r2SCAN meta-GGA gives vanadium monoxide (Pmmn) a volume per atom of 10 Å³/atom. As measured, VO (Fm-3m) has a volume of 8.74 Å³/atom (diffraction).
r2SCAN meta-GGA gives CaHf(BO3)2 (R-3) a r2SCAN phonon thermal conductivity in the a direction at room temperature from Boltzmann transport theory of 7.74 W/m-K, a r2SCAN lattice thermal conductivity κL in the b direction at room temperature from the phonon Boltzmann equation of 7.74 W/m-K, a lattice contribution to the c-axis thermal conductivity at room temperature from Boltzmann transport theory at the r2SCAN level of 4.67 W/m-K, a r2SCAN BTE mean free path Λ50 at 50% thermal conductivity accumulation at room temperature of 40.5 nm, an isotopically pure average lattice thermal conductivity at room temperature (r2SCAN, BTE) of 6.83 W/m-K and a fractional four-phonon contribution to the inverse lifetime of heat-carrying phonons at room temperature from Boltzmann transport theory at the r2SCAN level of 4.4 %.
r2SCAN+rVV10 gives Ta8W (I4/mmm) an intermediate principal plasma energy normalized to the largest of 0.77, a solar-weighted absorptance of a planar surface of 33 %, a visible light transmission (VLT) at 10 nm film thickness of 37 %, a plasmonic FOM (−Re ε/Im ε) at 1064 nm of 3.47, a reflectance at 1064 nm of 92 % and a variation of reflectance R with polarisation at 1064 nm of 1 points.
r2SCAN meta-GGA gives RhSi2 (Fm-3m) an E_f of -0.5 eV atom⁻¹.
r2SCAN meta-GGA predicts that the (012) surface of MnPd2 (Pnma) has an E_surf of 1.7 J/m2.
r2SCAN meta-GGA predicts that CrB-type ZrAl (Cmcm) has a current spin polarization (I_maj − I_min)/(I_maj + I_min) of 0.00 %, a minimum plasma frequency over all directions of 3.34 eV, an ωp (maximum over directions) of 6.06 eV, a ρ0λ of 13.1 10⁻¹⁶ Ω m², a ρλ figure of merit along the optimum axis of 7.3 10⁻¹⁶ Ω m² and a highest ρλ among the transport axes of 22.2 10⁻¹⁶ Ω m².
r2SCAN+rVV10 predicts that the (10-12) surface of Pm4HgS2 (P63/mmc) (remark: perhaps lowered by a distortion) has an E_surf of 1.0 J/m2.
HSE06 hybrid DFT gives aluminum monotelluride (P63/mmc) a computed minimum vertical gap between the valence and conduction bands of 2.80 eV, a density of 3.79 g cm⁻³ and an energy relative to competing phases of 5 meV per atom.
Boltzmann equation in r2SCAN gives ditellurium pentoxide (P21) a proportion of κL due to wave-like phonon tunnelling at room temperature (Boltzmann equation, r2SCAN) of 3.16 %, a κph anisotropy ratio (max/min, 300 K, r2SCAN-BTE) of 3.05, a minimum principal component of κph(300 K) from the BTE at the r²SCAN level of 3.00 W/m-K, a mean relative spectral width of the phonon modes at room temperature from Boltzmann transport theory at the r²SCAN level of 1.55 %, a lattice thermal conductivity (κxx + κyy + κzz)/3 at room temperature (r2SCAN, BTE) of 6.42 W/m-K and a mean phonon thermal conductivity κph at room temperature and 20 nm grain size calculated with the r2SCAN functional of 2.47 W/m-K.
r2SCAN meta-GGA predicts that Y2AgAl3 (Cm) has a maximum atomic magnetic moment μ_max of 0.11 μB, a μ_0M_s of 0.05 T, a Fermi-level spin polarization magnitude of 26 % and a ferromagnetic stabilization energy relative to the lowest competing magnetic order of 7 meV per magnetic atom.
r2SCAN meta-GGA gives Bi3Al5O12 (Ia-3d) a r2SCAN phonon thermal conductivity in the a direction at room temperature from Boltzmann transport theory of 2.19 W/m-K, a r2SCAN lattice thermal conductivity κL in the b direction at room temperature from the phonon Boltzmann equation of 2.19 W/m-K, a lattice contribution to the c-axis thermal conductivity at room temperature from Boltzmann transport theory at the r2SCAN level of 2.19 W/m-K, a r2SCAN BTE mean free path Λ50 at 50% thermal conductivity accumulation at room temperature of 12.7 nm, an isotopically pure average lattice thermal conductivity at room temperature (r2SCAN, BTE) of 2.20 W/m-K and a fractional four-phonon contribution to the inverse lifetime of heat-carrying phonons at room temperature from Boltzmann transport theory at the r2SCAN level of 20.3 %.
DFT-LDA predicts that AuGeTe (Pmn21) has a magnetization M of 0.0 μB/atom.
r2SCAN meta-GGA gives the (201) surface of Sc4S3 (Cmmm) a workfunction of 2.9 eV.
r2SCAN meta-GGA gives Co3Sn7 (Im-3m) a density of 8.69 g cm⁻³, an energy relative to competing phases of 123 meV per atom, a cohesive energy per atom of 3.58 eV atom⁻¹ and a density of states at the Fermi level of 0.32 per eV per atom.
r2SCAN meta-GGA predicts that the (110) surface of NaMg4Sn2 (P42/mnm) has an E_surf of 0.6 J/m2.
a calculation of effective masses (r2SCAN on HSE06's structure, without spin-orbit coupling) predicts that MgHgO2 (R-3m) has an electron density-of-states effective mass of 1.96 m_0, a DOS effective mass md* for holes of 4.60 m_0, a mean hole effective mass mh* of 2.11 m_0, a minimum energy separation to the next conduction band for states near the CBM of 2.79 eV, a smallest principal value of the conduction-band effective mass tensor of 0.37 m_0 and an electron effective mass in the heaviest direction of 1.29 m_0.